| Crystal | Symmetry | Case | Theory | Remark | Result | lab value |
|---|---|---|---|---|---|---|
| BaLa2FeO6 (barium lanthanum iron oxide) | R-3 | - | LDA | doubtful: it includes the strain energy of another functional's geometry | formation energy -2.83 eV atom⁻¹ | - |
| Na2TiMoO6 (sodium titanium molybdenum oxide) | R3 | +1.5% (0001) biaxial strain | HSEsol | - | calculated band-gap energy 3.30 eV | - |
| Ge3Si3N8 | Pm | +0.5% [001] uniaxial strain | PBEsol | - | unit-cell parameter a 7.851 Å; lattice constant b 3.005 Å; c lattice constant 7.897 Å; theoretical density 4.253 g/cc; mean nearest-neighbour distance 1.770 Å; shortest Ge nearest-neighbour distance 1.820 Å | - |
| Ca-Lu-Zr-Cu compound CaLu2ZrCu4 | R-3m | -0.75% [0001] uniaxial strain | PBE | - | mean ε_trans 0.187 % | - |
| PbCdSe2 (lead cadmium selenide) | R-3m | at 1 gigapascals | r²SCAN | - | calculated minimum direct energy gap 1.145 eV | - |
| TaCrSiC | P-3m1 | at 15 gigapascals | PET-OMat-S (machine-learned potential) | - | atomic volume 11.5 Å^3/atom | - |
| NbCl4 (niobium chloride) | C2/m | at 2 gigapascals | HSE06@PBE | - | calculated minimum direct energy gap 1.912 eV | - |
| Mn-Fe-Pt-Ni compound Mn2FePtNi4 | Pmm2 | -1.5% (010) biaxial strain | PBEsol | - | density of electronic states g(E) within roughly 0.2 eV on either side of the Fermi level 1.175 states/eV per atom; spin polarisation near the Fermi level 19.22 %; highest spin magnetic moment among all atomic sites 3.080 μ_B; strain energy 4.484 meV per atom; mean in-plane normal stress in the tension-positive convention -4.400 GPa | - |
| CoAl3 | P4/mmm | +2.4% uniaxial strain along [100], other dimensions held | RPBE | - | calculated band-gap energy 0.00 eV | - |
| hcp Hf | P63/mmc | - | r²SCAN | - | density of electronic states g(E) within roughly 0.2 eV on either side of the Fermi level 0.664 states/eV per atom | - |
| In3GaTeSe3 | P3m1 | - | PBEsol+D3(BJ) | - | calculated band-gap energy 0.26 eV | - |
| TiSSe | - | 2D slab | LDA | - | density of electronic states g(E) within roughly 0.2 eV on either side of the Fermi level 0.246 states/eV per atom | - |
| MnB2 (manganese boride) | P6/mmm | +1.6% (0001) biaxial strain, out-of-plane dimension fixed | PBE | - | calculated band-gap energy 0.00 eV | unstrained MnB2 (P6/mmm): band gap = 0 eV (a metal, no gap) |
| Sc3InN4 (scandium indium nitride) | R-3m | - | PBEsol | - | static dielectric constant ε0 47.4 | - |
| 3C-SiC | F-43m | - | TPSS | - | atomic volume 10.4 Å^3/atom | volume = 10.35 Å³/atom (diffraction) |
| Zr-V-W compound ZrVW | Imma | -1.2% (010) biaxial strain | PET-OMAD-S (machine-learned potential) | - | strain energy 3.003 meV per atom; mean in-plane normal stress in the tension-positive convention -2.574 GPa | - |
| Ni-Ag compound NiAg2 | I4/mmm | - | revPBE | - | Fermi velocity averaged over the Fermi surface 4.154 10⁵ m/s | - |
| Sn2HfGeP4 | Cm | - | LDA+SOC | - | calculated band-gap energy 0.31 eV | - |
| W2Mo5 | C2/m | -1% uniaxial strain along [001] | WC | - | atomic volume 15.5 Å^3/atom | - |
| Rh-Co compound RhCo | R-3m | - | PBEsol | - | atomic volume 12.2 Å^3/atom | - |
| MnS (manganese sulfide) | Cmc21 | - | PET-OMat-S+D3(BJ) (machine-learned potential) | doubtful | B0 44 GPa | MnS (Fm-3m): bulk modulus = 72 GPa |
| Ir-Co-Cu-Al compound Ir4CoCu4Al7 | Cmm2 | - | MACE-MPA-0 (machine-learned potential) | - | B0 180 GPa | - |
| Ta-Co compound TaCo | P-6m2 | - | EAM (force field) | - | atomic volume 13.9 Å^3/atom | - |
| In3GaTe2Se2 | - | sheet, +2% uniaxial strain in its plane, at right angles to a shortest lattice vector, other dimensions held | PBEsol | - | electron affinity 4.42 eV | - |